Computed values

Within G0W0 from r2SCAN (with r2SCAN's spin-orbit coupling added), Ge2TeS (P21/m) is found to have a calculated min. direct gap (G0W0, incl. SOC) of 1.20 eV and a calculated minimum direct gap minus fundamental gap from G0W0 with spin-orbit coupling of 0.23 eV. Within DFT-r2SCAN, the (321) ZrNi₄Cu₃O₁₂ surface (Im-3) is found to have a γ_surf of 1.37 J/m². Within DFT-r2SCAN, OsCr₃Ta₄ (Pmmm) (spin-paired calculation) is found to have a rigidity modulus of 105 GPa and a Young's modulus (Y) of 277 GPa. The (101) surface of MnNiAl2 (P4/mmm) was studied in DFT-r2SCAN, where its γ_surf equals 1.93 J/m². hexagonal GaNiMn (P6₃/mmc) was studied in r2SCAN+DMFT at 600 K with a fixed double counting, paramagnetic, where its DMFT gap in the paramagnetic phase equals 0.0 eV, its largest equal-time local moment along one axis in DMFT equals 3.49 μB and its largest long-lived local moment along one axis in paramagnetic DMFT equals 3.26 μB. TiNiSi-type CoMnSi was studied in DFT-r2SCAN, where its largest atom-resolved magnetic moment equals 3.37 μB, its saturation magnetisation μ_0M_s equals 1.28 T, its modulus of the electron spin polarization P(E_F) equals 10 % and its ferromagnetic stabilization energy relative to the lowest competing magnetic order equals 77 meV per magnetic atom. When it is measured, the ordered moment is 2.6 μB (TiNiSi type, for Mn). Within the relaxation of a second structure type (r2SCAN+rVV10), half-Heusler PdYSb (F-43m) is found to have a DFT energy gap difference (PbFCl-type minus starting phase) of -0.28 eV and a ΔV/V_0 (original phase → PbFCl-type) of -4.2 %. rock-salt CrN (Fm-3m) was studied in DFT-r2SCAN, where its largest atom-resolved magnetic moment equals 2.33 μB, its saturation magnetisation μ_0M_s equals 0.00 T and its ferromagnetic stabilization energy relative to the lowest competing magnetic order equals -249 meV per magnetic atom. Experimentally, CrN (Fm-3m) has an ordered moment of 2.4 μB (for Cr, in the orthorhombic phase below the Néel point, by neutron diffraction). Within a photovoltaic cell's simulation (drift-diffusion, with HSE06's gap and AMSET on r2SCAN's bands), chalcopyrite CdSiAs2 (I-42d) is found to have a η_cell under solar irradiation of 16.02 %, a FF under sunlight of 79 %, a short-circuit responsivity under the solar spectrum of 217 mA/W and an open-circuit voltage under solar illumination of 0.94 V. Within DFT-r2SCAN, the (001) GeSi₂O₆ surface (C2) is found to have an E_vac − E_VBM of 8.84 eV. Within PBEsol+DMFT at 600 K with a fixed double counting, Mo₆SnSe₈ (R-3) is found to have a magnetic-ion character at the poorer band edge in DMFT, set to 0 if gapless or if a wide band determines the gap of 0.00 %. Within DFT-r2SCAN, Ni5Pd12Zn (Cmmm) (remark: the magnetic order is undecided) is found to have a largest atom-resolved magnetic moment of 1.13 μB, a saturation magnetisation μ_0M_s of 0.37 T and a modulus of the electron spin polarization P(E_F) of 62 %. Sc2(CN2)3 (R-3c) was studied in DFT-HSE06, where its calculated smallest direct band-gap energy E_g,dir equals 4.71 eV. Within DFT-r2SCAN, the (311) surface of Al4As3P (P-43m) is found to have a γ_surf of 1.18 J/m². BaFe₂Se₄O₁₂ (P2/c) was studied in DFT-HSE06, where its largest atom-resolved magnetic moment equals 4.06 μB, its saturation magnetisation μ_0M_s equals 0.00 T and its ferromagnetic stabilization energy relative to the lowest competing magnetic order equals -11 meV per magnetic atom. NpSr₃O₆ (R-3) was studied in DFT-r2SCAN, where its ρ equals 5.71 g cm⁻³, its formation energy ΔE_cp relative to the most competing phases equals -36 meV per atom and its E_coh equals 5.94 eV per atom. CrLi₃O₄ (Pmn2₁) was studied in G0W0 from HSE06, where its spin-conserving E_g^dir (G0W0/HSE06) equals 3.34 eV, its energy separation between spin-up and spin-down conduction band minima from one-shot GW on HSE06 equals 0.71 eV, its QP energy gap E_g from HSE06-based G0W0 equals 3.22 eV and its splitting between majority- and minority-spin valence band edges in HSE06-based G0W0 equals 2.41 eV. the (321) ZnNi₆La₁₂ surface (Im-3) (spin-paired calculation) was studied in DFT-r2SCAN (remark: perhaps lowered by a distortion), where its γ_surf equals 0.88 J/m². Within PBEsol+DMFT at 600 K with a fixed double counting, paramagnetic, RhMnTi₂ (Fm-3m) (double counting: fixed, bands: pbesol, kelvin: 600) is found to have a DMFT gap in the paramagnetic phase of 0.0 eV, a DMFT mass enhancement of 1.20, a DMFT electronic specific heat coefficient per formula unit of 3.1 mJ/(mol K²), a largest long-lived local moment along one axis in paramagnetic DMFT of 0.10 μB and a largest equal-time local moment along one axis in DMFT of 1.86 μB. Within r2SCAN+rVV10, MnSmCsSe₃ (Cmcm) is found to have an average volume per atom of 31.0 Å3/atom. Experimentally, MnSmCsSe3 (Cmcm) has a volume of 31.32 Å³/atom (153 K, diffraction). FeMo₂B₂ (P4/mbm) was studied in DFT-r2SCAN, where its magnetic polarization (J = μ_0M) from r2SCAN equals 0.00 T. the (101) ZnHg₃Te₄ surface (I-42m) was studied in DFT-r2SCAN, where its γ_surf equals 0.24 J/m². Within DFT-r2SCAN, WIn₆O₁₂ (R-3) (spin-paired calculation) is found to have an average volume per atom of 12.3 Å3/atom. In experiments on WIn6O12 (R-3), the volume is 12.19 Å³/atom (diffraction). Within DFT-r2SCAN, Ta3V7Si6 (P-62m) is found to have a calculated bandgap energy of 0.00 eV.